HSE gives Cr3Si (Pm-3n) (-2.4% biaxial strain in the (110) plane) a mean atomic volume of 11 Å3/atom. Experiment gives unstrained Cr3Si (Pm-3n) a volume of 11.81 Å³/atom (diffraction). OFR2 gives NiAs-type aluminum phosphide (No. 194) (external pressure of 4 GPa) a mean atomic volume of 15 Å3/atom. DFT-LDA predicts that tetragonal NbHf₂Ge (No. 123) has a mean atomic volume of 18 Å3/atom. SOGGA gives rhombohedral Al₃Ga₂P₂Sb₃ (No. 160) (external pressure of 3 GPa) a mean atomic volume of 24 Å3/atom. vdW-DF3-opt1 gives VW2 (C2/m) a mean atomic volume of 15 Å3/atom. vdW-DF gives monoclinic AlAgMgTe₃ (No. 8) a mean atomic volume of 34 Å3/atom. r²SCAN+rVV10 predicts that tetragonal VWTa₄ (No. 123) has a mean atomic volume of 17 Å3/atom. GGA-PBEsol gives cubic ordered Mo₃Sn₀.₅Ge₀.₅ (No. 200) a mean atomic volume of 16 Å3/atom. PBEsol+D3(BJ) gives tetragonal Ga₂CuAsS₂ (No. 119) (uniaxial strain ∥ [100]: +2%) a mean atomic volume of 20 Å3/atom. r²SCAN predicts that tetragonal ZnMg₂O₃ (No. 129) has a mean atomic volume of 9 Å3/atom. DFT-LDA predicts that monoclinic AlInPAs (No. 8) has a mean atomic volume of 23 Å3/atom. PET-OMAD-S (machine-learned potential) gives tetragonal Rh₂BaAsP (No. 107) a mean atomic volume of 20 Å3/atom. GGA-PBEsol gives tetragonal Ru₃Zr₅ (No. 123) a mean atomic volume of 18 Å3/atom. GGA-PBEsol gives rhombohedral Au₃Na₂KSbAs (No. 160) a mean atomic volume of 25 Å3/atom. GGA-PBEsol gives Ac2O2Se (P-3m1) a mean atomic volume of 22 Å3/atom. DFT-LDA predicts that AgRhSe2 (R-3m) has a mean atomic volume of 18 Å3/atom. optPBE-vdW predicts that LiSc2TaO6 (R3) (+1.5% biaxial strain in the (0001) plane) has a mean atomic volume of 12 Å3/atom. PET-OMat-S+D3(BJ) (machine-learned potential) predicts that SnBiTe3 (R-3) has a mean atomic volume of 34 Å3/atom. HSE gives Ga2Al2PSbAs2 (Fmm2) a mean atomic volume of 24 Å3/atom. GGA-PBEsol predicts that tetragonal SnCuNi₂ (No. 139) has a mean atomic volume of 13 Å3/atom. In the lab, SnCuNi2 (Fm-3m) shows a volume of 13.05 Å³/atom (diffraction). SevenNet-l3i5 (machine-learned potential) gives MgCd2Sn (P4/mmm) a mean atomic volume of 24 Å3/atom. PET-MAD-S 1.6 (machine-learned potential) gives cubic zinc hexafluorotitanate (ZnTiF₆) (No. 225) (-1.5% (001) biaxial strain) a mean atomic volume of 14 Å3/atom. HSEsol predicts that Nb4ZnSnC2 (P-6m2) has a mean atomic volume of 15 Å3/atom. GGA-PBEsol gives tetragonal Ag₄Rb₂KCsTe₄ (No. 107) a mean atomic volume of 32 Å3/atom.